DFT results

TiNBr in R-3m, -3% uniaxial strain along [11-20], other dimensions held by MACE-MPA-0+D3(BJ) (machine-learned potential) -> lowest optical phonon at the zone centre (negative if imaginary) 66.65 cm⁻¹
Pd$_{5}$LaP in P4/mmm by HISS+SOC -> density of states within about 0.2 eV of the Fermi level 0.343 states/eV per atom
Ba2CaSiO5 in P-42m by MACE-MPA-0 (machine-learned potential) -> highest zone-centre vibration of the computed cell 846.5 cm⁻¹
ZrBa$_{6}$Se$_{2}$S$_{6}$ in Fm-3m by revTPSS (remark: doubtful: it includes the strain energy of another functional's geometry) -> energy of mixing from Ba6ZrS8 and Ba6ZrSe8 in the Fm-3m structure 14.97 meV/atom
In3GaSe2S2 in Cm, at 1.5 GPa by rVV10 -> volume 24 Å³ per atom
double perovskite WFeBa$_{2}$O$_{6}$ in Fm-3m by PBEsol+SOC -> net moment 0.4 μB per atom
KNaNb$_{2}$O$_{6}$ (sodium potassium niobate) in Pm, -0.75% biaxial strain in the (001) plane by r²SCAN+D3(BJ) -> mean electronic relative permittivity 4.786, long-wavelength refractive index (mean over directions) 2.188 [observed: Na0.5K0.5NbO3 (alloy, Amm2): refractive index = 2.247 (film, at 670 nm, in the basal plane, 298 K, waveguide refractometry); unstrained KNaNb2O6 (alloy, Amm2): electronic permittivity = 4.8 (99% dense, 295 K, oscillator fit to infrared reflectivity and THz spectra)]
La$_{6}$Ge$_{2}$Se$_{3}$S in C2 by DFT (LDA) -> theoretical band gap 0.0 eV
LiScAuAl in F-43m by DFT (LDA) -> hole mass (harmonic mean over directions) 0.442 m_e, shear modulus (Hill average) 66.16 GPa, Young's modulus (Hill average) 164.7 GPa, elastic constant C11 158.8 GPa, elastic constant C12 82.06 GPa
Ga$_{2}$Sc$_{2}$InYN$_{6}$ in Cm, on the lattice of YInSc2Al2N6 by DFT-PBEsol -> lowest optical phonon at the zone centre (negative if imaginary) 104.3 cm⁻¹, mean electronic relative permittivity 9.370, long-wavelength refractive index (mean over directions) 3.061
KMg3ZnPAs2 in Pmm2 by SCAN0 -> theoretical band gap 2.6 eV
PdRb$_{2}$F$_{5}$ in P4/mmm, -1.2% biaxial strain in the (100) plane by BLYP -> density of states within about 0.2 eV of the Fermi level 0.066 states/eV per atom